DFT results

Ca3AgSn2 [P4/mmm] by BEEF-vdW -> enthalpy of formation -0.51 eV per atom
SiGe [P-6m2], +0.5% biaxial strain in the (0001) plane by HSE06 -> mean atomic volume 21.5 Å³/atom
As3BN4 [P-43m] by SevenNet-0 (machine-learned potential) -> enthalpy of formation 0.36 eV per atom
ordered In0.5Al0.5BP2 [Pmm2], at 7.5 GPa by HSE06 -> a 3.445 Å, length of lattice vector b 6.899 Å, lattice parameter c 5.297 Å, mass density 3.789 g/cm^3, nearest-neighbor distance averaged over all atoms 2.097 Å, minimum distance from B to its nearest neighbors 2.002 Å
germanium dioxide (GeO2) [I4_1/amd] by r2SCAN+D3(BJ) -> mean atomic volume 10.4 Å³/atom; vs experiment: GeO2 (P42/mnm): volume = 9.21 Å³/atom (diffraction)
Cd2ZnS2Te [I-4m2] by HSE06 -> a 4.207 Å, lattice parameter c 17.88 Å, mass density 5.058 g/cm^3, nearest-neighbor distance averaged over all atoms 2.525 Å, average bond length from S to its 4 closest atoms 2.488 Å
Li2Al [Cmcm] by PBEsol -> lowest ω_opt(Γ) (< 0 if imaginary) 109.1 cm^-1
Mg2Rh3In [Cmmm], uniaxially strained by -2.25% along [100] by r2SCAN -> mean atomic volume 15.2 Å³/atom
Zn2YSnN [P4/mmm], on the lattice of Mg2YSnN by PBEsol -> nearest-neighbor distance averaged over all atoms 2.410 Å, mean bond length between the Zn site and its 2 nearest neighbours 2.195 Å
ordered Cu2Si0.5Ge0.5Te3 [Cm] by HSE06 -> mean atomic volume 26.7 Å³/atom
ordered BeSn0.5Si0.5P2 [I-4], biaxially strained by +3% in the (001) plane by vdW-DF3-opt1 -> mean atomic volume 18.8 Å³/atom
Hf2TiS5Se [Cm] by rVV10 -> calculated energy gap 0.42 eV
Ca2AlGaO5 [Cm] by SevenNet-l3i5 (machine-learned potential) -> mean atomic volume 12.2 Å³/atom
ordered Y2As0.5Sb0.5Bi [P2/m] by PBEsol -> enthalpy of formation -1.16 eV per atom
CaMg2AsSb [P3m1] by HSE06 -> calculated lowest direct bandgap 1.670 eV
BeHgGeTe4 [I-4] by mBJ -> calculated lowest direct bandgap 0.953 eV
V2Ni [Fmmm], +2% biaxial strain in the (010) plane, other dimensions held by r2SCAN -> nearest-neighbor distance averaged over all atoms 2.533 Å, minimum distance from V to its nearest neighbors 2.533 Å, largest V–ligand distance in the first coordination shell 2.861 Å
Pt2Rh3Al5 [P4/mmm] by MACE-MPA-0 (machine-learned potential) -> enthalpy of formation -1.02 eV per atom
CeZrPd2Sb2 [C2/m], +1.5% uniaxial strain along [11-20] by SevenNet-l3i5 (machine-learned potential) -> mean atomic volume 22.3 Å³/atom
AuSn [P2_1/m] by PBEsol -> average DOS within approximately ±0.2 eV of the Fermi level 0.419 states/eV per atom, average Fermi velocity 9.656 10⁵ m/s, isotropically averaged Drude plasma energy 8.178 eV, directionally averaged resistivity–mean free path product 8.894 10⁻¹⁶ Ω m²
δ-tungsten carbide by rev-vdW-DF2 -> lowest ω_opt(Γ) (< 0 if imaginary) 587.4 cm^-1
lanthanum zirconate (La2Zr2O7) [C2/m] by DD-RSH-CAM -> calculated lowest direct bandgap 7.280 eV
Ni3In2Te2 [R-3m] by r2SCAN -> a 5.470 Å, lattice parameter c 15.56 Å, mass density 8.163 g/cm^3, nearest-neighbor distance averaged over all atoms 2.567 Å
potassium hexaiodotellurate (K2TeI6) [Fm-3m] by PBEsol -> mean atomic volume 41.7 Å³/atom